DFT results

crystal & symmetry & system & expt. & functional & remark & result \\
\hline
cubic Ba$_{3}$SiO$_{5}$ & No. 215 & - & Ba3SiO5 (I4/mcm): volume = 16.62 Å³/atom (diffraction) & r2SCAN+D3(BJ) & - & atomic volume 18.2 Å³/atom \\
tetragonal Y$_{4}$CS$_{3}$ & No. 139 & (100) facet, thickness t = 13.4 Å & - & HSE06 & doubtful: it includes the strain energy of another functional's geometry & E$_{surf}$ 0.67 J/m^2 \\
monoclinic Hf$_{3}$TiRh$_{4}$Si$_{4}$ & No. 6 & - & - & r2SCAN & - & transverse sound velocity v$_{t}$ of the polycrystalline aggregate 3.247 km/s; θ$_{D}$^el 433.6 K \\
orthorhombic SrCa$_{2}$ZnO$_{4}$ & No. 63 & Ga-for-Zn substitution, Ga doping level: 16.7% & - & PBEsol & - & computed width of the largest electronic gap close to E$_{F}$ 2.855 eV; computed energy gap between occupied and unoccupied states 0.000 eV \\
orthorhombic Ba$_{2}$Pt$_{5}$Au$_{5}$ & No. 47 & Sr-for-Ba substitution (next to 6 Au and 12 Pt), 1/4 substitution & - & r2SCAN & - & density of states within about 0.4 eV of the Fermi energy 0.434 states/eV per atom \\
monoclinic ScIn$_{2}$AlN$_{4}$ & No. 10 & Zn-for-Al substitution, 1/4 substitution & - & PBEsol & doubtful: the moment doesn't fit the electron count, so bands are partly filled on this k-mesh & total spin moment m$_{s}$ of the cell 0.671 Bohr magnetons; largest atomic spin magnetic moment 0.053 Bohr magnetons \\
Pb3S2Se & P21/m & (010) surface, 8.4 Å film & - & MGGAC & - & ionization potential 5.05 eV \\
trigonal NiAgCu$_{2}$In$_{2}$ & No. 156 & (11-20) facet, thickness t = 8.8 Å & - & r2SCAN & - & E$_{surf}$ 0.96 J/m^2 \\
tetragonal Fr$_{2}$WOCl$_{5}$ & No. 107 & N-for-O substitution, 1/4 substitution & - & r2SCAN+rVV10 & - & substitution energy 2.85 eV \\
huntite-type DyAl$_{3}$B$_{4}$O$_{12}$ & - & - & - & r2SCAN50 & - & largest atomic spin magnetic moment 4.903 Bohr magnetons \\
monoclinic Ba$_{6}$Sr$_{5}$CaMg$_{4}$ & No. 12 & - & - & PET-MAD-S 1.6 (machine-learned potential) & - & transverse sound velocity v$_{t}$ of the polycrystalline aggregate 1.665 km/s; θ$_{D}$^el 149.1 K \\
tetragonal Rb$_{2}$SrCdAs$_{2}$ & No. 115 & Ga-for-Cd substitution, 1/4 substitution & - & r2SCAN & - & computed width of the largest electronic gap close to E$_{F}$ 0.580 eV; computed energy gap between occupied and unoccupied states 0.000 eV \\
trigonal Ba$_{2}$CdZnO$_{2}$S$_{2}$ & No. 156 & - & - & HSE06 & - & a-axis lattice constant 4.130 Å; unit cell dimension c 12.34 Å \\
rhombohedral NaTbS$_{2}$ & No. 166 & (11-20) facet, thickness t = 7.9 Å & - & HSE06 & - & electron affinity χ 2.17 eV \\
double perovskite Ba$_{2}$ZnWO$_{6}$ & - & neutral Zn-on-Ba antisite, 30-atom supercell, referenced to the pure elements & - & PBEsol & - & formation enthalpy 5.59 eV \\
tetragonal LaCu$_{2}$Zn$_{4}$ & No. 139 & - & - & PBEsol & - & C$_{33}$ 199.0 GPa; C$_{44}$ 38.52 GPa; Hill-averaged Poisson ratio 0.298; longitudinal wave velocity of the polycrystalline aggregate 4.430 km/s; transverse sound velocity v$_{t}$ of the polycrystalline aggregate 2.378 km/s; θ$_{D}$^el 315.5 K \\
monoclinic MgZn$_{3}$S$_{4}$ & No. 8 & - & Zn0.75Mg0.25S (alloy, P63mc): band gap = 3.95 eV (film, 300 K, optical transmission) & HSE06 & - & computed electronic band gap 3.51 eV \\
tetragonal AgZn$_{2}$InS$_{4}$ & No. 121 & Cu-for-Zn substitution, 1/10 substitution & - & PBEsol & doubtful & total spin moment m$_{s}$ of the cell 0.183 Bohr magnetons; largest atomic spin magnetic moment 0.058 Bohr magnetons \\
trigonal Ce$_{2}$O$_{2}$S & No. 164 & (11-20) facet, thickness t = 5.9 Å & - & HSE06 & - & ionization potential 3.18 eV \\
tetragonal FeZn$_{2}$ & No. 141 & - & - & PBEsol & - & transverse sound velocity v$_{t}$ of the polycrystalline aggregate 2.450 km/s; θ$_{D}$^el 353.1 K \\
fergusonite LuNbO4 & C2/c & S substituting for O (3-fold site), 1 in 16 & - & SCAN+rVV10 & doubtful: it includes the strain energy of another functional's geometry & substitution energy 4.63 eV \\
Pd8SnAs2 & P-1 & - & - & r2SCAN & - & E$_{f}$ -0.43 eV per atom \\
SrMgCu2Ga2 & C2/m & In substituting for Mg, 1 in 4 & - & PBEsol & - & density of states within about 0.4 eV of the Fermi energy 0.398 states/eV per atom \\
Mg4IrCu2 & R-3m & - & - & MACE-MPA-0 (machine-learned potential) & - & atomic volume 17.3 Å³/atom \\